MnTe (space group P63/mmc) by GGA-PBEsol (remark: not the ground state) → length of lattice vector a 4.118 angstrom, lattice constant c 5.679 angstrom, theoretical density 7.271 g/cc, mean NN distance 2.769 angstrom, shortest nearest-neighbor distance 2.769 angstrom; vs experiment: a = 4.116, c = 6.661 Å (polycrystal, 4 K, neutron powder diffraction); MnTe (α, NiAs type, P63/mmc): density = 6.062 g/cm³ (298 K, X-ray unit cell volume)
Sn2GeSTe2 (space group P3m1), (11-20) surface, 6.3 Å film by r²SCAN (remark: doubtful: it includes the strain energy of another functional's geometry) → surface energy γ 0.31 J/m2
K4Na4AsPCl2 (space group Pm), neutral phosphorus self-interstitial (P(i)), periodic cell with 24 atoms by GGA-PBEsol → net spin magnetization integrated over the cell 1 Bohr magnetons, maximum local spin moment 0.166 Bohr magnetons
HfTaNbC3 (space group P3m1), neutral vacancy on the hafnium sublattice (VHf), 24-site supercell, all Δμ = 0 relative to the elemental phases by r²SCAN → defect formation enthalpy ΔH_f 6.47 eV
InGa2As2Bi (space group P3m1), Sn substituting for Bi, 1 in 4 by GGA-PBEsol (remark: doubtful) → D(E) averaged from about 0.4 eV below to about 0.4 eV above E_F 0.164 states/eV per atom
(10-10)-oriented 2H-SiC surface (space group P63mc), d_slab = 8.0 Å, hydrogen termination by GGA-PBE → EA 1.99 eV
(001)-oriented CrB-type ScSi surface, thickness t = 9.1 Å by GGA-PBE → workfunction 3.77 eV
GeSSe, sheet by HSE (remark: doubtful) → EA 5.77 eV
Na2TaNbO6 (space group C2) by GGA-PBE → E_f -2.56 eV/atom
In2Ga2PSb3 (space group R3m) by GGA-PBEsol → length of lattice vector a 4.349 angstrom, lattice constant c 42.74 angstrom
AlGaSeS, sheet by SCAN (remark: doubtful) → ionization potential (IP) 6.27 eV
AuGa2 (space group Fm-3m), neutral H interstitial, 24-atom cell by GGA-PBEsol → D(E) averaged from about 0.4 eV below to about 0.4 eV above E_F 0.274 states/eV per atom
Pb, (001) film, with a thickness of about 7 Å by BLYP → D(E) averaged from about 0.2 eV below to about 0.2 eV above E_F 0.765 states/eV per atom
ScTiN2 (space group Pmmn), magnesium replacing titanium (MgTi), 1/8 substitution by GGA-PBE → D(E) averaged from about 0.4 eV below to about 0.4 eV above E_F 0.259 states/eV per atom
(001)-oriented rock salt InP surface (space group Fm-3m), thickness t = 13.7 Å by RPBE (remark: doubtful: it includes the strain energy of another functional's geometry) → surface energy γ 0.21 J/m2; vs experiment: InP (F-43m): surface energy = 0.86 J/m² (single crystal, (110) face, indentation bend fracture)
(111)-oriented Rh surface (space group Fm-3m), thickness t = 4.4 Å by GGA-PBE → workfunction 5.15 eV; vs experiment: work function = 5.46 eV (single crystal, (111) face, recommended value from a review of measurements)
(001)-oriented PdSeS surface (space group P21/c), thickness t = 5.7 Å by GGA-PBEsol → computed E_g 0.00 eV; vs experiment: bulk PdSeS (alloy, Pbca): band gap = 0.65 eV
ZnO (space group F-43m), neutral O vacancy, 32-atom cell, O-rich by LDA (remark: doubtful: it includes the strain energy of another functional's geometry) → defect formation enthalpy ΔH_f 4.74 eV
GeBi2Te4 (space group R-3m), sheet, 1-layer-thick film by rev-vdW-DF2 → EA 4.38 eV
(11-20)-oriented TaSiC2 surface (space group P3m1), thickness t = 8.0 Å by GGA-PBEsol → mean NN distance 1.907 angstrom, extent of the slab's atomic coordinates along the surface normal 6.642 angstrom, shortest nearest-neighbor distance 1.807 angstrom
Ca3ZnO4 (space group P-43m) by MACE-MPA-0 (machine-learned potential) → mean atomic volume 16.7 Å³/atom
Au3CuIn2 (space group P4mm), (110) surface, 10.0 Å film by WC (remark: doubtful: it includes the strain energy of another functional's geometry) → surface energy γ 0.73 J/m2
B1 NbC, neutral vacancy on the niobium sublattice (VNb), supercell of 32 atoms, under niobium-rich conditions by SevenNet-0 (machine-learned potential) → defect formation enthalpy ΔH_f 3.65 eV
MgSiO3 (space group C2/m), aluminum replacing magnesium (AlMg), 1/6 substitution by GGA-PBE → length of lattice vector a 11.13 angstrom, b 2.865 angstrom, lattice constant c 6.301 angstrom, average distance from the impurity site to the 6 nearest atoms 2.194 angstrom, relative change in volume per atom 2.451 %